DFT results

TiWRu₂ [Cmcm, no. 63] by LDA -> near-Fermi-level density of states (DOS, window half-width ≈ 0.2 eV) 0.959 states/eV per atom
RbMg4P2As [P4/mmm] by PET-OMat-S+D3(BJ) (machine-learned potential) -> enthalpy of formation -0.63 eV/atom
cobalt arsenic sulfide [Pmn2₁, no. 31] by LDA -> near-Fermi-level density of states (DOS, window half-width ≈ 0.2 eV) 0.107 states/eV per atom
MgZnTe2 [P-4m2], -0.75% biaxial strain in the (001) plane by r2SCAN+D4 -> εs 8.7
cubic boron arsenide [F4̄3m, no. 216], biaxial ε∥ = +1%, (110) plane by PET-OMat-S (machine-learned potential) -> E(ε) − E(0) 2.901 meV per atom, mean biaxial stress (tension positive) 3.220 GPa
Ti₃Si [Pm3̄n, no. 223], lattice parameters set to V₃Si values by HSE (remark: without LO-TO splitting) -> top zone-centre optical mode 401 cm⁻¹
InGaY₂N₄ [R3m, no. 160] by PET-MAD-S 1.6 (machine-learned potential) -> K0 125 GPa
AuGaSe₂ [I4̄2d, no. 122], lattice parameters set to AgGaSe₂ values by GGA-PBEsol (remark: without LO-TO splitting) -> top zone-centre optical mode 230 cm⁻¹
Ag₃InGa₂Te₆ [C2, no. 5] by HSE -> theoretical band-gap energy 0.60 eV
Na₂CdCl₂Br₂ [I4/mmm, no. 139] by GGA-PBEsol -> mean atomic volume 28.3 Å3/atom
cubic BaMoO₃, under uniaxial strain of +1% in the [001] direction, other dimensions fixed by PET-OMat-S (machine-learned potential) -> min. optical phonon freq. at Γ (imag. as negative) 122.4 cm⁻¹
LaScC [Pmmn, no. 59] by PET-OMat-S (machine-learned potential) -> mean atomic volume 23.1 Å3/atom
TaNi₂ [P6/mmm, no. 191] by HSE -> near-Fermi-level density of states (DOS, window half-width ≈ 0.2 eV) 0.800 states/eV per atom, mean Fermi velocity ⟨vF⟩ 5.257 10⁵ m/s
TiTaGaC [P3̄m1, no. 164], biaxial ε∥ = -1.5%, (0001) plane by r2SCAN+SOC -> near-Fermi-level density of states (DOS, window half-width ≈ 0.2 eV) 0.259 states/eV per atom, E(ε) − E(0) 7.160 meV per atom, mean biaxial stress (tension positive) -5.783 GPa
Ni₅SiAs [P4/mmm, no. 123], uniaxially strained by +0.5% along [001] by HSE -> min. optical phonon freq. at Γ (imag. as negative) 141.9 cm⁻¹
rubidium iodate [R3c, no. 161] by optPBE-vdW -> mean atomic volume 19.1 Å3/atom; vs measured: RbIO3 (Pm-3m): volume 18.47 Å³/atom (diffraction)
Cu5Au [C2/m] by r²SCAN (remark: without LO-TO splitting) -> top zone-centre optical mode 235 cm⁻¹
LiHg2GaTe4 [I-42m] by LDA -> theoretical band-gap energy 0.32 eV
Co₂Sn₃Pb [Fmm2, no. 42], under 2 GPa pressure by r²SCAN -> d_max from Pb to its first coordination shell 3.434 Å, volume strain εV -1.804 %
La₂Rh [R3̄m, no. 166] by HSE -> min. optical phonon freq. at Γ (imag. as negative) 69.16 cm⁻¹
manganese aluminum [Cmcm, no. 63] by PBEsol+SOC -> magnetic moment 1.30 Bohr magnetons per atom
ZrTa₂C₃ [Immm, no. 71] by LDA -> mean atomic volume 11.3 Å3/atom
NiSi2 [Fm-3m] by HSE (remark: doubtful: it includes the strain energy of another functional's geometry) -> enthalpy of formation -0.35 eV/atom; vs measured: formation enthalpy -94.2 kJ/mol (298 K)
Ge₂S₂SeTe [P3m1, no. 156] by HSE (remark: doubtful: it includes the strain energy of another functional's geometry) -> enthalpy of formation -0.07 eV/atom
Al₂PAs [R3̄m, no. 166], ε_biax = +2.4% in the (0001) plane, all other strains zero by revTPSS -> near-Fermi-level density of states (DOS, window half-width ≈ 0.2 eV) 0.339 states/eV per atom, E(ε) − E(0) 12.81 meV per atom, mean biaxial stress (tension positive) 4.818 GPa
MgScZnSn [F4̄3m, no. 216] by GGA-PBEsol (remark: without LO-TO splitting) -> top zone-centre optical mode 208 cm⁻¹
fluorite-type strontium chloride [Fm3̄m, no. 225], biaxial ε∥ = -3%, (001) plane by GGA-PBEsol -> E(ε) − E(0) 14.02 meV per atom, mean biaxial stress (tension positive) -2.695 GPa
LaSc₄ [I4/mmm, no. 139], uniaxially strained by +2.4% along [001] by LDA -> mean atomic volume 25.1 Å3/atom
Mg2GeSiAs4 [I-4] by r²SCAN -> electron band mass 0.53 m_0
Fe₇Co [R3̄m, no. 166] by PBEsol+SOC -> magnetic moment 2.32 Bohr magnetons per atom
ZnCdSSe [Cm], +1% biaxial strain in the (001) plane by r²SCAN -> εs 9.4
LaCoAl₅ [P4/mmm, no. 123], under 3 GPa pressure by HSE -> min. optical phonon freq. at Γ (imag. as negative) 147.1 cm⁻¹